LDA run on lead hafnium oxide (PbHfO3) [No. 160], biaxial ε∥ = +2%, (0001) plane finished: V/N = 14.1 Å3/atom [lab value: unstrained PbHfO3 (Pbam): volume 14.10 Å³/atom (100 K, diffraction)]
rigid-ion Morse (force field) run on zirconium titanium oxide (ZrTiO4) [No. 119], (001) in-plane biaxial strain of +2%, no out-of-plane cell relaxation finished: strain energy = 15.78 meV/atom, average in-plane stress (tensile positive) = 9.222 GPa
PBEsol run on tungsten selenide (WSe2), 2D form, under an in-plane biaxial strain of -0.5% finished: electron affinity χ = 3.48 eV
PBE run on HfSeTe, 2D form finished: electronic density of states near the Fermi level (within about 0.2 eV) = 0.154 states/eV per atom
PBEsol run on vanadium cobalt silicide (VCoSi) [No. 216] (remark: doubtful) finished: static dielectric constant ε0 = 42.4
PET-OMat-S (machine-learned potential) run on hafnium niobium nitride (Hf2Nb3N5) [No. 187] finished: G_Hill = 180.4 GPa, Young's modulus (Voigt–Reuss–Hill average) = 446.5 GPa, C11 = 514.3 GPa, C12 = 152.0 GPa, C13 = 139.2 GPa, C33 = 675.4 GPa
r2SCAN run on Ge6S5Se [No. 10] finished: V/N = 20.0 Å3/atom
RPBE run on hexagonal CdTe finished: V/N = 37.6 Å3/atom [lab value: CdTe (F-43m): volume 34.01 Å³/atom (diffraction)]
GFN1-xTB (tight binding) run on indium gallium aluminum arsenide (InGaAl5As7) [No. 8], uniaxial strain ∥ [010]: -1% finished: strain energy = 0.467 meV/atom, σ (uniaxial, tension positive) = -0.685 GPa
PBEsol run on zinc gallium scandium oxide (Zn2GaSc3O8) [No. 166], lattice parameters set to Zn2GaAl3O8 values (remark: without LO-TO splitting) finished: highest phonon wavenumber at q = 0 (without LO–TO splitting) = 798 1/cm
CHGNet 0.3.0 (machine-learned potential) run on intermetallic YRh2 [No. 227], biaxial ε∥ = -2.25%, (001) plane finished: strain energy = 9.186 meV/atom, average in-plane stress (tensile positive) = -3.777 GPa
PBEsol run on yttrium aluminum oxide (YAlO3) [No. 167], biaxial ε∥ = +0.5%, (0001) plane finished: strain energy = 0.674 meV/atom, average in-plane stress (tensile positive) = 2.457 GPa